Calculated properties

Task: estimate the DFT (PBEsol) result for C15 Al2Sc (under 10 GPa pressure).
Answer: volume 16.3 Å³ per atom

Q: What does PET-MAD-S 1.6 (machine-learned potential) give for Ge3N8Sn3 (space group No. 146)?
A: The volume is 13.2 Å³ per atom.

Q: What does r2SCAN meta-GGA give for GeO8Si2Sn (space group No. 6) ([001] axis strained uniaxially by +2.4%)?
A: The volume is 9.3 Å³ per atom.

Experimentally, CaIn2P2 (P63/mmc) has a volume of 24.39 Å³/atom (90 K, diffraction).
Task: estimate the PET-MAD-S 1.6 (machine-learned potential) result for CaIn2P2 (space group No. 194).
Answer: volume 24.9 Å³ per atom

Task: estimate the PBE+U result for Mn5CoO8 (space group C2/m).
Answer: volume 11.5 Å³ per atom

Q: What does SevenNet-l3i5 (machine-learned potential) give for HfMo2N6W3 (space group No. 12) (under 6 GPa pressure)?
A: The volume is 10.3 Å³ per atom.

Q: What does SevenNet-0 (machine-learned potential) give for Zr2CSn MAX phase (space group P63/mmc) (-1.5% biaxial strain in the (0001) plane)?
A: The volume is 18.0 Å³ per atom.

Task: estimate the GFN1-xTB (tight binding) result for AlGa4InN6 (space group No. 8).
Answer: volume 13.5 Å³ per atom

Q: What does GFN1-xTB (tight binding) give for AlAs3Ga2 (space group No. 44) (under biaxial strain of -0.8% in the (001) plane)?
A: The volume is 23.0 Å³ per atom.

Q: What does GFN1-xTB (tight binding) give for AlGaInP3 (space group No. 8)?
A: The volume is 23.1 Å³ per atom.

Task: estimate the DFT (PBEsol) result for Si7Sn9 (space group No. 35) (under biaxial strain of -1.6% in the (001) plane).
Answer: volume 27.2 Å³ per atom

Q: What does DFT (PBE) give for CsLaAl2As2 (space group Pm)?
A: The volume is 35.1 Å³ per atom.

Q: What does DFT (PBEsol) give for Ba2ClF2I (space group No. 99) ([110] axis strained uniaxially by +1%)?
A: The volume is 26.2 Å³ per atom.

Task: estimate the MACE-MPA-0 (machine-learned potential) result for GaO3Sc (space group No. 15).
Answer: volume 13.1 Å³ per atom

Q: What does DFT (PBEsol) give for L10 GaTi ([001] axis strained uniaxially by -1.2%)?
A: The volume is 15.1 Å³ per atom.

Q: What does GFN1-xTB (tight binding) give for As2Ga3P (space group No. 119)?
A: The volume is 23.5 Å³ per atom.

Q: What does r2SCAN meta-GGA give for Ge2SiSn (space group No. 160)?
A: The volume is 25.0 Å³ per atom.

Task: estimate the DFT (PBEsol) result for Al3Ni2Pt (space group No. 42) ([100] axis strained uniaxially by +1.2%).
Answer: volume 13.4 Å³ per atom

Task: estimate the r2SCAN meta-GGA result for B13C2 (space group R-3m) (+1.5% biaxial strain in the (10-10) plane).
Answer: volume 7.6 Å³ per atom

Q: What does DFT (PBEsol) give for CuAu-ordered AlGaN2 (space group P-4m2) (+2% biaxial strain in the (001) plane)?
A: The volume is 11.1 Å³ per atom.

Q: What does DFT (PBEsol) give for GeMn3 (space group No. 221)?
A: The volume is 11.6 Å³ per atom.

Q: What does Tersoff (force field) give for GeSi3 (space group P2/m) (+1% uniaxial strain along [100])?
A: The volume is 20.8 Å³ per atom.

In the lab, unstrained ZrN (Fm-3m) shows a volume of 11.99 Å³/atom (diffraction).
Q: What does optB88-vdW give for zirconium mononitride (space group No. 194) (under biaxial strain of +1.6% in the (0001) plane)?
A: The volume is 12.5 Å³ per atom.

Task: estimate the DFT (PBE) result for Re3V (space group No. 65).
Answer: volume 14.5 Å³ per atom